## NbMg2N3 [C2/c]
HSE results
formation energy from the elements: -1.1 eV atom⁻¹

## MnNaF4 [C2/m], double counting: following, kelvin: 600
PBEsol+DMFT at 600 K results
percentage of magnetic-ion-derived states at the poorer edge of the DMFT gap E_g, reported as 0 if E_g is zero or set by a wide band: 81 %

## TaNiSr2O6 [C2/c]
r2SCAN+U results
V/N: 12 Å³/atom

## Cr3FeLi4O8 [P-4m2]
PBE+U results
magnetic moment per atom: 0.0 μ_B/atom

## Sn2CsO3F3 [F-43m]
r²SCAN results
magnetic moment per atom: 0.0 μ_B/atom

## KSCN [Cm]
r²SCAN results
V/N: 25 Å³/atom
measured: KSCN (Pbcm): volume 20.93 Å³/atom (diffraction)

## V2O5 (vanadia) [Fdd2]
r²SCAN results
theoretical density: 2.22 g/cm³
E_coh: 5.78 eV atom⁻¹
measured: V2O5 (Pmmn): density 3.357 g/cm³, cohesive energy 5.56 eV per atom

## VMnLiCl6 [P312], double counting: following, kelvin: 1200
PBEsol+DMFT at 1200 K, paramagnetic results
E_g (DMFT, paramagnetic): 1.1 eV
largest long-lived local moment along one axis in paramagnetic DMFT: 4.8 μB
largest single-axis instantaneous local moment from dynamical mean-field theory: 4.86 μB

## MgNaAs [P4/nmm]
HSE results
theoretical direct band gap: 1.83 eV

## NiS (nickel sulphide) [Fm-3m]
r2SCAN+rVV10 results
V/N: 14 Å³/atom
measured: NiS (R3m): volume 14.02 Å³/atom (diffraction)

## Cs2ZnRuC6N6 [Fm-3m]
HSE results
theoretical direct band gap: 6.10 eV

## BeRb2SiS4 [C2]
GGA-PBE results
theoretical density: 2.54 g/cm³
E_hull (compound itself excluded from the hull): -7 meV/atom
E_coh: 3.89 eV atom⁻¹